zirconium(IV) silicate (space group F-43m, No. 216) | SCAN | V/N 23.2 Å3/atom; vs measured: ZrSiO4 (I41/amd): volume = 10.90 Å³/atom (diffraction)
corundum-type Mg₄Ta₂O₉ (space group P-3c1, No. 165), (11-20) in-plane biaxial strain of +3% | DFT-r2SCAN | V/N 11.2 Å3/atom; vs measured: unstrained Mg4Ta2O9 (P-3c1): volume = 10.82 Å³/atom (diffraction)
Bi₃SbSe₃Te₃ (space group Cm, No. 8) | PBE0 | calculated smallest valence-to-conduction band gap at the same k-point 0.949 eV
B2 NbRu | RPBE | calculated band gap 0.00 eV
Rb₂PbClF₆ (space group Fm-3m, No. 225), keeping the Cs₂PbClF₆ lattice | DFT-PBEsol | mean density of states in a window of roughly ±0.2 eV centred on E_F 0.880 states/eV per atom
manganous sulfide (space group Cmc2₁, No. 36), shear strain of +3% between the [100] and [010] directions | DFT-PBEsol | maximum site-projected spin moment 3.875 μ_B | strain energy per atom 0.664 meV per atom | shear stress 0.366 GPa; vs measured: unstrained MnS (Fm-3m): ordered moment = 4.54 μB (powder, for Mn, 4.2 K, neutron diffraction)
ordered Mg₀.₅Zn₀.₅Br₂ (space group P2/m, No. 10), keeping the MgZnCl₄ lattice | HSE06@PBE | calculated smallest valence-to-conduction band gap at the same k-point 4.881 eV
GeSi₂N₄ (space group P2₁/m, No. 11) | HSE06@PBE | calculated band gap 5.32 eV